Simulation summary

At the Stillinger-Weber (force field) level, 10H-ZnS in #186 (+3% (10-10) biaxial strain) shows a volume of 20 A^3/atom. In the lab, unstrained ZnS (10-layer polytype, P63mc) shows a volume of 19.76 Å³/atom (diffraction).
According to PBE+D3(BJ), Sn4S7Se in #156 (+1.2% (0001) biaxial strain) has a volume of 23 A^3/atom.
According to vdW-DF-cx, 2H-SnS2 in #164 (-1% (0001) biaxial strain) has a volume of 22 A^3/atom.
At the PET-OMat-S (machine-learned potential) level, Ta4VN5 in #187 shows a volume of 11 A^3/atom.
At the DFT-PBEsol level, cubic CdIn2S4 shows a volume of 23 A^3/atom. When it is measured, the volume is 22.48 Å³/atom (diffraction).
At the PBE+rVV10L level, Sc3GaGe in #221 shows a volume of 25 A^3/atom.
According to PET-OMat-S (machine-learned potential), CaMgGeSe3 in P-6 has a volume of 26 A^3/atom.
At the TPSS level, SnGeO4 in #65 (+1% (001) biaxial strain) shows a volume of 11 A^3/atom.
According to DFT-r2SCAN, TiGe in #216 has a volume of 25 A^3/atom.
According to PBE+rVV10L, CsCl-type SiRu in Pm-3m has a volume of 13 A^3/atom.
At the DFT-PBEsol level, ReSb4 in #2 (+0.5% (100) biaxial strain) shows a volume of 26 A^3/atom.
According to DFT-PBE, K3Mo2Cl9 in P63/mmc (+1.2% biaxial strain in the (0001) plane) has a volume of 29 A^3/atom. When unstrained K3Mo2Cl9 (P63/m) is measured, the volume is 25.91 Å³/atom (diffraction).
At the PBEsol+D3 level, wurtzite ZnSe in P63mc shows a volume of 22 A^3/atom. In experiments on it, the volume is 22.39 Å³/atom (diffraction).
According to MACE-MPA-0 (machine-learned potential), Hg3S2Se in #8 has a volume of 28 A^3/atom.
According to DFT-PBEsol, Ge2NbZrO6 in P4/mmm has a volume of 13 A^3/atom.
According to PET-MAD-S 1.6 (machine-learned potential), Zn5S2Se2Te in #160 (+1.6% (10-10) biaxial strain) has a volume of 23 A^3/atom.
According to DFT (LDA), Ni3Si5As in #156 has a volume of 13 A^3/atom.
According to PET-OMat-S (machine-learned potential), cubic Na2S has a volume of 24 A^3/atom. When it is measured, the volume is 23.39 Å³/atom (diffraction).
According to MACE-MPA-0 (machine-learned potential), FeGeSi in #69 (-1.5% (001) biaxial strain) has a volume of 13 A^3/atom.
At the RPBE level, GaAlAsSb in #160 (at 1 GPa) shows a volume of 27 A^3/atom.
At the DFT-PBEsol level, Na2TaNbO6 in P4/mmm (-3% uniaxial strain along [100]) shows a volume of 12 A^3/atom.
At the DFT-PBEsol level, α-Ag3VO4 shows a volume of 14 A^3/atom. When it is measured, the volume is 14.58 Å³/atom (100 K, diffraction).
At the MACE-MPA-0 (machine-learned potential) level, TiSi2C2Sn in #156 shows a volume of 15 A^3/atom.
According to SevenNet-0 (machine-learned potential), BaO in P4/nmm has a volume of 22 A^3/atom.
According to DFT-PBE, RhPt2 in #164 (+1.5% (0001) biaxial strain) has a volume of 15 A^3/atom.
At the MACE-MPA-0 (machine-learned potential) level, IrRhCo8 in P3m1 (+1.5% biaxial strain in the (0001) plane) shows a volume of 12 A^3/atom.
At the DFT-PBE level, AgSn in #187 shows a volume of 23 A^3/atom.
According to DFT (LDA), antiperovskite La3PbC has a volume of 27 A^3/atom.
According to MACE-MPA-0 (machine-learned potential), CsKSnCl6 in #216 (-0.8% strain applied along the [001] axis) has a volume of 32 A^3/atom.
At the vdW-DF-cx level, TiNiGe in #62 shows a volume of 14 A^3/atom.
According to PET-OMAD-S (machine-learned potential), Cd4Ca4As3PCl4 in #187 (-0.5% (0001) biaxial strain) has a volume of 27 A^3/atom.
According to DFT-PBE, MgZnBr4 in Cmmm has a volume of 28 A^3/atom.